At the GGA-PBEsol level, TaTi2 [Fd-3m] shows a lowest optical phonon at the zone centre (negative if imaginary) of -52.17 cm⁻¹.

At the HSE06 hybrid DFT level, In4N2PAs [Pmm2] (at p = 3 GPa) shows a theoretical band gap of 0.0 eV.

At the r2SCAN meta-GGA level, NbVReMoB4 [Amm2] ((100) biaxial strain, ε = +1%) shows a lattice constant a of 12.18 Å, a lattice constant b of 3.183 Å, a lattice constant c of 8.487 Å, a density of 9.471 g/cm³, a mean distance to the nearest neighbour of 2.055 Å and a shortest distance from Re to its first shell of neighbours of 2.284 Å.

According to r2SCAN meta-GGA, Mg2HgSnSe4 [Pmm2] has a theoretical band gap of 0.0 eV.

At the AM05 level, Cd3Y4Fe2 [P2/m] (ferromagnetic configuration) shows a density of states within about 0.4 eV of the Fermi level of 0.924 states/eV per atom, a spin polarisation near the Fermi level of -22.18 % and a largest spin moment on one atom of 1.489 μB.

According to PET-MAD-S 1.6 (machine-learned potential), rock-salt SnTe has a volume of 33 Å³/atom. When it is measured, the volume is 31.55 Å³/atom (diffraction).

According to HSE06 hybrid DFT, In4Al3P6Sb [R3m] has a theoretical band gap of 1.2 eV.

At the GGA-PBEsol level, K2NaSbO4 [I-4] shows a formation energy of -1.6 eV/atom.

At the HSE06 hybrid DFT level, Hg2Zn3Se4Te [R3m] shows a theoretical band gap of 0.7 eV.

According to GGA-PBEsol, hexagonal K3Bi [P6_3/mmc] (at p = 2 GPa) (remark: doubtful: the gap is so narrow that the bands may be inverted) has a mean electron effective mass of 0.07 m_e.

According to WC, Pt2CuGa [P4/mmm] has a density of states within about 0.2 eV of the Fermi level of 0.201 states/eV per atom.

According to OFR2, Pt6GaSn [Fm-3m] has a volume of 15 Å³/atom.